{"formula": "GaAlAsSb", "sg": "P3m1", "case": "-1% biaxial strain in the (0001) plane", "xc": "rSCAN", "mean atomic volume [A^3/atom]": 25.7}
{"formula": "AlGa2P3", "sg": "#119", "case": "(001) in-plane biaxial strain of +3%", "xc": "PBEsol", "mean atomic volume [A^3/atom]": 20.8}
{"formula": "RhTe2", "sg": "#58", "case": "[010] axis strained uniaxially by +1%", "xc": "PBEsol", "mean atomic volume [A^3/atom]": 23.5, "experimental value": "unstrained RhTe2 (Pa-3): volume = 22.27 Å³/atom (diffraction)"}
{"formula": "Fe3Co5", "sg": "#38", "case": "(001) in-plane biaxial strain of -1.2%", "xc": "PBEsol", "mean atomic volume [A^3/atom]": 10.6}
{"formula": "ordered InCl0.5I0.5", "sg": "#38", "xc": "LDA", "mean atomic volume [A^3/atom]": 30.2}
{"formula": "hcp Ag", "xc": "rVV10", "mean atomic volume [A^3/atom]": 18.2, "experimental value": "volume = 17.81 Å³/atom (diffraction)"}
{"formula": "Ca2Sn", "sg": "#194", "xc": "PBEsol", "mean atomic volume [A^3/atom]": 29.0}
{"formula": "Sr3SnTi2O9", "sg": "#65", "case": "(001) in-plane biaxial strain of +0.8%", "xc": "MACE-MPA-0 (machine-learned potential)", "mean atomic volume [A^3/atom]": 12.9}
{"formula": "Ta3Nb4C7", "sg": "#12", "xc": "PBEsol", "mean atomic volume [A^3/atom]": 11.0}
{"formula": "chalcopyrite ZnSiAs2", "xc": "PET-OMAD-S (machine-learned potential)", "mean atomic volume [A^3/atom]": 21.4}
{"formula": "HfTi2Nb3N6", "sg": "#12", "case": "[001] axis strained uniaxially by -1%", "xc": "SevenNet-0 (machine-learned potential)", "mean atomic volume [A^3/atom]": 10.7}
{"formula": "Ru4PtCu4Al3", "sg": "#8", "case": "(001) in-plane biaxial strain of -1%", "xc": "MACE-MPA-0 (machine-learned potential)", "mean atomic volume [A^3/atom]": 13.3}
{"formula": "LiMn4O8", "sg": "#166", "xc": "PET-OMat-S (machine-learned potential)", "mean atomic volume [A^3/atom]": 11.5, "experimental value": "LiMn4O8 (P213): volume = 10.42 Å³/atom (293 K, diffraction)"}
{"formula": "MnFe5Ni6", "sg": "P4/mmm", "case": "-3% biaxial strain in the (001) plane", "xc": "PBEsol", "mean atomic volume [A^3/atom]": 10.4}
{"formula": "ordered InP0.75As0.25", "sg": "#8", "case": "(001) in-plane biaxial strain of +1.5%", "xc": "rSCAN", "mean atomic volume [A^3/atom]": 26.8}
{"formula": "HfMoN2", "sg": "P-6m2", "case": "-3% uniaxial strain along [1-100]", "xc": "PBE", "mean atomic volume [A^3/atom]": 10.9}
{"formula": "La2AgPb", "sg": "#123", "case": "external pressure of 6 GPa", "xc": "PBEsol", "mean atomic volume [A^3/atom]": 25.7}
{"formula": "NbMo3S8", "sg": "Pmm2", "case": "+1.5% uniaxial strain along [001]", "xc": "r2SCAN+D3(BJ)", "mean atomic volume [A^3/atom]": 18.3}
{"formula": "MgZn2S3", "sg": "Cc", "xc": "PET-OMat-S (machine-learned potential)", "mean atomic volume [A^3/atom]": 21.2}
{"formula": "ordered SnSe0.5Te0.5", "sg": "#8", "case": "[001] axis strained uniaxially by -1.5%", "xc": "PBEsol", "mean atomic volume [A^3/atom]": 28.5}
{"formula": "AgGaO2", "sg": "#65", "xc": "SevenNet-l3i5 (machine-learned potential)", "mean atomic volume [A^3/atom]": 15.2, "experimental value": "AgGaO2 (Pna21): volume = 13.59 Å³/atom (293 K, diffraction)"}
{"formula": "Cs2MoNaF6", "sg": "#225", "xc": "MACE-MPA-0 (machine-learned potential)", "mean atomic volume [A^3/atom]": 18.7}
{"formula": "MgY2Ge2", "sg": "#127", "case": "(100) in-plane biaxial strain of +3%", "xc": "PBEsol", "mean atomic volume [A^3/atom]": 22.6}
{"formula": "MgIn2O4", "sg": "#139", "xc": "r2SCAN", "mean atomic volume [A^3/atom]": 11.5}
{"formula": "Co3PtPd8Ni4", "sg": "#160", "case": "external pressure of 4 GPa", "xc": "CHGNet 0.3.0 (machine-learned potential)", "mean atomic volume [A^3/atom]": 13.4}
{"formula": "HfMo2", "sg": "#227", "xc": "SevenNet-l3i5 (machine-learned potential)", "mean atomic volume [A^3/atom]": 18.2, "experimental value": "volume = 17.90 Å³/atom (diffraction)"}
{"formula": "Mo2NiCo", "sg": "#156", "xc": "MACE-MPA-0 (machine-learned potential)", "mean atomic volume [A^3/atom]": 13.5}
{"formula": "willemite-II Si3N4", "xc": "PET-MAD-S 1.6 (machine-learned potential)", "mean atomic volume [A^3/atom]": 9.6, "experimental value": "Si3N4 (P63/m): volume = 10.40 Å³/atom (295 K, diffraction)"}
{"formula": "GaInO3", "sg": "#146", "xc": "PBEsol", "mean atomic volume [A^3/atom]": 11.6, "experimental value": "GaInO3 (P63/mmc): volume = 11.42 Å³/atom (diffraction)"}
{"formula": "Zr2TaNbSi4", "sg": "P2/m", "case": "+2% biaxial strain in the (100) plane", "xc": "r2SCAN", "mean atomic volume [A^3/atom]": 18.4}
{"formula": "TaW2", "sg": "#69", "xc": "MACE-MPA-0 (machine-learned potential)", "mean atomic volume [A^3/atom]": 16.8}
{"formula": "KLaTi2O6", "sg": "#38", "xc": "PBEsol", "mean atomic volume [A^3/atom]": 11.8}